| Formula | Space group | System | Theory | Remark | Result | experiment |
|---|---|---|---|---|---|---|
| layered hexagonal phase of AlN containing zinc at 8.33% and vanadium at 4.17% of the cation sites, constrained to stay flat | - | no applied stress, one SQS realization with cell contents Al42Zn4V2N48 | r2SCAN+rVV10 | not checked against measurements | unit-cell parameter a 3.299 Å; unit-cell edge c 4.190 Å | - |
| rock salt Al0.83Sc0.17N with Lu on 16.7% of the cation sites | - | stress-free, one quasi-random Al32Sc8Lu8N48 cell | r2SCAN+rVV10 | not checked against measurements | unit-cell parameter a 4.269 Å | - |
| wurtzite Al0.75Sc0.25N with 8.33% Y on the cation sublattice | - | (0001)-oriented film at -2% biaxial strain, single Al32Sc12Y4N48 special quasirandom structure | r2SCAN+rVV10 | not checked against measurements | unit-cell parameter a 3.218 Å; unit-cell edge c 5.142 Å | - |
| polar orthorhombic (Pca21) HfO2 with Mo on 12.5% of the cation sites and compensating vacancies on 6.25% of the cation sites | - | stress-free, one quasi-random Hf26Mo4O64 cell | r2SCAN+rVV10 | not checked against measurements | unit-cell parameter a 5.262 Å; lattice constant b 4.993 Å; unit-cell edge c 5.051 Å | - |
| Ruddlesden-Popper Sr2TiO4 | - | (001) film clamped to the lattice of SrMoO3, space group Fmm2, the ideal Ruddlesden-Popper cell's axes a ≤ b | PBEsol | not checked against measurements; its symmetry isn't settled | cell parameter a 3.951 Å; lattice parameter b 3.951 Å; cell parameter along the c axis 12.331 Å; volume per formula unit 96.25 Å³; average M–X–M angle between connected octahedra 178.3 ° | - |
| polar o-HfO2 with 12.5% of the cations replaced by Sc and 3.12% of the O sites left vacant as compensation | - | no applied stress, one SQS realization with cell contents Hf28Sc4O62 | PBEsol | not checked against measurements | unit-cell parameter a 5.202 Å; lattice constant b 5.027 Å; unit-cell edge c 5.052 Å | - |
| polar orthorhombic (Pca21) Hf0.5Zr0.5O2 with Ca on 3.12% of the cation sites and compensating vacancies on 1.56% of the O sites | - | (111) film at +1% biaxial strain, one quasi-random Zr16Hf15CaO63 cell | r2SCAN | not checked against measurements | unit-cell parameter a 5.290 Å; lattice constant b 5.079 Å; unit-cell edge c 5.113 Å | - |
| polar orthorhombic (Pca21) HfO2 with Be on 3.12% of the cation sites and compensating vacancies on 1.56% of the O sites | - | (001) film at 0% biaxial strain, one quasi-random Hf31BeO63 cell | PBEsol | not checked against measurements | unit-cell parameter a 5.229 Å; lattice constant b 5.033 Å; unit-cell edge c 5.033 Å | - |
| B-doped layered hexagonal AlN (8.33% of cation sites, layers held flat) | - | lattice-matched in plane to wurtzite (0001), biaxially strained by +2%, one SQS supercell (Al44B4N48) | PBEsol | not checked against measurements | unit-cell parameter a 3.131 Å; unit-cell edge c 4.432 Å | - |
| polar o-ZrO2 with 6.25% of the cations replaced by Y and 1.56% of the O sites left vacant as compensation | - | (001)-oriented film at -1% biaxial strain, single Zr30Y2O63 special quasirandom structure | r2SCAN+rVV10 | not checked against measurements | unit-cell parameter a 5.228 Å; lattice constant b 5.026 Å; unit-cell edge c 5.146 Å | - |
| perovskite-type BaZrO3 | - | (110) film at -2% biaxial strain, space group Imma, pseudocubic axes a ≤ b | PBEsol | not checked against measurements | cell parameter a 4.169 Å; lattice parameter b 4.169 Å; cell parameter along the c axis 4.094 Å; volume per formula unit 71.12 Å³; average M–X–M angle between connected octahedra 168.4 °; largest absolute difference between a cell angle and 90° 2.0 ° | - |
| polar o-phase of Hf0.5Zr0.5O2 (space group Pca2_1) doped with V at 12.5% of cation sites and charge-balanced by vacancies on 3.12% of cation sites | - | no applied stress, one SQS realization with cell contents Zr14Hf13V4O64 | r2SCAN+rVV10 | not checked against measurements | unit-cell parameter a 5.314 Å; lattice constant b 4.992 Å; unit-cell edge c 5.055 Å | - |
| NaCl-type Al0.67Sc0.33N with Ga substituting 25% of the cations | - | no applied stress, one SQS realization with cell contents Al20Sc16Ga12N48 | LDA | - | unit-cell parameter a 4.215 Å | - |
| MoPt2-type Ni2V | - | - | RPBE | - | a-axis lattice constant 2.561 Å; lattice parameter b 3.5846 Å; unit-cell edge length c 7.684 Å | a = 2.559, b = 3.549, c = 7.641 Å (diffraction, on the paper's own axes) |
| polar o-Hf0.5Zr0.5O2 with 12.5% of the cations replaced by In and 3.12% of the O sites left vacant as compensation | - | no applied stress, one SQS realization with cell contents Hf14Zr14In4O62 | r2SCAN+rVV10 | not checked against measurements | unit-cell parameter a 5.239 Å; lattice constant b 5.057 Å; unit-cell edge c 5.101 Å | - |
| Sn-substituted Pca2₁ HfO2, 6.25% of cation sites | - | (111)-oriented film at -2% biaxial strain, single Hf30Sn2O64 special quasirandom structure | PBEsol | not checked against measurements | unit-cell parameter a 5.187 Å; lattice constant b 4.979 Å; unit-cell edge c 5.011 Å | - |
| wurtzite ZnO | - | (0001) film at -2% biaxial strain | r2SCAN+rVV10 | not checked against measurements | unit-cell parameter a 3.161 Å; unit-cell edge c 5.304 Å | - |
| wurtzite Al0.67Sc0.33N in which Zn replaces 6.25% of the cations and 2.08% of the N sites are left vacant for charge compensation | - | no applied stress, one SQS realization with cell contents Al29Sc16Zn3N47 | r2SCAN | not checked against measurements | unit-cell parameter a 3.278 Å; unit-cell edge c 5.025 Å | - |
| wurtzite GaN with 16.7% B on the cation sublattice | - | (0001)-oriented film at -3% biaxial strain, single Ga40B8N48 special quasirandom structure | r2SCAN | not checked against measurements | unit-cell parameter a 2.984 Å; unit-cell edge c 5.127 Å | - |
| wurtzite-phase ZnO with an uncompensated oxygen vacancy concentration of 2.08% of O sites | - | relaxed lattice, Zn48O47 simulation cell | r2SCAN+rVV10 | not checked against measurements | unit-cell parameter a 3.215 Å; unit-cell edge c 5.181 Å | - |
| C2NiY | Amm2, orthorhombic | c > b > a | r2SCAN | the lattice has imaginary phonons at 295 K in one or more functionals | a-axis lattice constant 3.612 Å; lattice parameter b 4.483 Å; unit-cell edge length c 5.981 Å | a = 3.573, b = 4.508, c = 6.035 Å (orthorhombic CeNiC2-type, Amm2 setting, powder XRD, on the paper's own axes) |
| GePtSc | Pnma, orthorhombic | cell setting with b < a < c | r2SCAN | - | a-axis lattice constant 6.640 Å; lattice parameter b 4.220 Å; unit-cell edge length c 7.435 Å | a = 6.589 Å (Guinier powder X-ray diffraction, on the paper's own axes) |
| anatase TiO2 co-doped with 1 Sc and 1 V on Ti sites per 8 formula units | - | stress-free P-42m cell, most stable atomic arrangement found, axes from the ideal anatase unit cell (a ≤ b) | LDA | not checked against measurements | cell parameter a 3.738 Å; lattice parameter b 3.738 Å; cell parameter along the c axis 9.592 Å; volume per formula unit 33.50 Å³ | - |
| Sc-doped rutile TiO2 with 2 Sc replacing Ti and 1 O vacancy per 8 formula units | - | Imm2 symmetry, lowest in energy of the configurations tested, relaxed at zero stress, axes as in ideal rutile (a ≤ b) | PBEsol | not checked against measurements | cell parameter a 4.650 Å; lattice parameter b 4.650 Å; cell parameter along the c axis 3.045 Å; volume per formula unit 32.85 Å³; largest absolute difference between a cell angle and 90° 3.8 ° | - |
| La-doped layered hexagonal Al0.67Sc0.33N (16.7% of cation sites, layers held flat) | - | lattice-matched in plane to wurtzite (0001), biaxially strained by 0%, one SQS supercell (Al24Sc16La8N48) | r2SCAN+rVV10 | not checked against measurements | unit-cell parameter a 3.417 Å; unit-cell edge c 4.854 Å | - |
| polar o-ZrO2 with 6.25% of the cations replaced by Ga and 1.56% of the O sites left vacant as compensation | - | (111)-oriented film at -1% biaxial strain, single Zr30Ga2O63 special quasirandom structure | PBEsol | not checked against measurements; the polar phase is strongly distorted | unit-cell parameter a 5.238 Å; lattice constant b 5.034 Å; unit-cell edge c 5.060 Å | - |
| polar o-ZrO2 with 3.12% of the cations replaced by Ca and 1.56% of the O sites left vacant as compensation | - | (111)-oriented film at +1% biaxial strain, single Zr31CaO63 special quasirandom structure | r2SCAN | not checked against measurements | unit-cell parameter a 5.311 Å; lattice constant b 5.097 Å; unit-cell edge c 5.131 Å | - |
| wurtzite GaN in which Zn replaces 18.8% of the cations and 6.25% of the N sites are left vacant for charge compensation | - | no applied stress, one SQS realization with cell contents Ga39Zn9N45 | r2SCAN | not checked against measurements | unit-cell parameter a 3.218 Å; unit-cell edge c 5.228 Å | - |
| rutile TiO2 with 1 Sc for Ti and 1 P for Ti in 8 formula units | - | lowest arrangement found, stress-free, space group Cm, the ideal rutile cell's axes a ≤ b | LDA | not checked against measurements | cell parameter a 4.553 Å; lattice parameter b 4.553 Å; cell parameter along the c axis 2.916 Å; volume per formula unit 30.22 Å³; largest absolute difference between a cell angle and 90° 1.8 ° | - |
| wurtzite-type AlN with magnesium substituted on 8.33% and hafnium on 8.33% of the cation sites | - | (0001)-oriented film at +3% biaxial strain, single Al40Mg4Hf4N48 special quasirandom structure | r2SCAN | not checked against measurements | unit-cell parameter a 3.270 Å; unit-cell edge c 4.882 Å | - |
| layered hexagonal (held flat) Al0.75Sc0.25N with Mg on 12.5% of the cation sites and compensating vacancies on 4.17% of the N sites | - | stress-free, one quasi-random Al30Sc12Mg6N46 cell | PBEsol | not checked against measurements | unit-cell parameter a 3.440 Å; unit-cell edge c 4.266 Å | - |
| layered hexagonal (held flat) GaN with Gd on 8.33% of the cation sites | - | clamped to the wurtzite phase's (0001) plane at -1% biaxial strain, one quasi-random Ga44Gd4N48 cell | LDA | not checked against measurements | unit-cell parameter a 3.177 Å; unit-cell edge c 5.277 Å | - |